Simulation summary

Task: estimate the DFT-PBEsol result for BeMg3Te3S (Cm).
Answer: volume 27 Å³ per atom

Q: What does DFT-PBEsol give for ZnY2F8 (zinc yttrium fluoride) (C2/m)?
A: The volume is 13 Å³ per atom.

Task: estimate the MACE-MPA-0 (machine-learned potential) result for In5N2P2As (Imm2).
Answer: volume 22 Å³ per atom

Task: estimate the PET-OMat-S (machine-learned potential) result for W4Pd intermetallic (Fmmm).
Answer: volume 16 Å³ per atom

Q: What does BLYP give for Ba2TeH2 (P-3m1) (at 8 GPa)?
A: The volume is 26 Å³ per atom.

Q: What does GAM give for NbTaCN (P-3m1)?
A: The volume is 11 Å³ per atom.

Q: What does DFT-PBEsol give for Y3GeC (Pm-3m)?
A: The volume is 22 Å³ per atom.

Q: What does EAM (force field) give for MoSi2-type AlAu2 (+3% biaxial strain in the (110) plane)?
A: The volume is 18 Å³ per atom.

Task: estimate the DFT-r2SCAN result for Ge3Si5 (R3m).
Answer: volume 21 Å³ per atom

Q: What does optB88-vdW give for Ca2FeCo3Si2P2 (C2) (-1.2% biaxial strain in the (001) plane)?
A: The volume is 14 Å³ per atom.

Q: What does MS1 give for SnCuLiMgSe4 (I-4)?
A: The volume is 25 Å³ per atom.

Q: What does rev-vdW-DF2 give for Pt2HfS5Se (P3m1)?
A: The volume is 20 Å³ per atom.

Q: What does DFT-PBEsol give for HfFeNiSi2 (hafnium iron nickel silicide) (I-4m2) (-2.4% uniaxial strain along [001])?
A: The volume is 13 Å³ per atom.

Q: What does DFT-HSE06 give for TiMo4 (R-3m)?
A: The volume is 15 Å³ per atom.

Task: estimate the DFT (LDA) result for C3BrN (P21/m) (at 3 GPa).
Answer: volume 14 Å³ per atom

Task: estimate the MACE-MPA-0 (machine-learned potential) result for RhSn2 intermetallic (I4/mcm) (-1% biaxial strain in the (001) plane).
Answer: volume 20 Å³ per atom
In the lab, unstrained RhSn2 (I4/mcm) shows a volume of 19.25 Å³/atom (diffraction).

Task: estimate the DFT-r2SCAN result for SnAgPdBaGe (Imm2).
Answer: volume 24 Å³ per atom

Q: What does PET-OMat-S (machine-learned potential) give for MgSn3Se4 (magnesium tin selenide) (Cmmm)?
A: The volume is 26 Å³ per atom.

Q: What does DFT-HSE06 give for Nb6Ga2C (P4/mmm)?
A: The volume is 16 Å³ per atom.

Task: estimate the DFT-HSE06 result for NbRu intermetallic (Cmmm).
Answer: volume 16 Å³ per atom
When NbRu (P4/mmm) is measured, the volume is 15.88 Å³/atom (diffraction).

Q: What does DFT-PBEsol give for MgHgS2 (magnesium mercury sulfide) (P3m1) (+2.25% uniaxial strain along [1-100])?
A: The volume is 24 Å³ per atom.

Q: What does DFT-PBEsol give for AuGa intermetallic (P63/mmc)?
A: The volume is 18 Å³ per atom.
Measurements on AuGa (Pnma) find a volume of 17.14 Å³/atom (diffraction).

Task: estimate the DFT-HSE06 result for K2GaF5 (potassium gallium fluoride) (P4/mmm).
Answer: volume 18 Å³ per atom

Task: estimate the DFT-r2SCAN result for BaSr2Tl3S3Cl3 (Cm) (-2% biaxial strain in the (001) plane).
Answer: volume 32 Å³ per atom

Task: estimate the vdW-DF-cx result for VCu2TeS3 (Cm) (-0.75% biaxial strain in the (001) plane).
Answer: volume 22 Å³ per atom

Q: What does OFR2 give for BaAuSi3 (barium gold silicide) (I4mm)?
A: The volume is 20 Å³ per atom.

Task: estimate the r²SCAN+D3(BJ) result for HfH2Se2 (C2/m).
Answer: volume 21 Å³ per atom

Task: estimate the GFN1-xTB (tight binding) result for Al5GaSbAs5 (P3m1) (-4.5% biaxial strain in the (0001) plane).
Answer: volume 21 Å³ per atom

Task: estimate the BLYP result for LaIrCu (P-6m2).
Answer: volume 23 Å³ per atom

Q: What does DFT-HSE06 give for BaMgPd2Ag2 (P-3m1)?
A: The volume is 23 Å³ per atom.

Task: estimate the DFT-PBEsol result for TiNb2Al intermetallic (P42/mmc).
Answer: volume 17 Å³ per atom

Q: What does DFT-PBEsol give for Hf2SnSiO8 (P2/m)?
A: The volume is 11 Å³ per atom.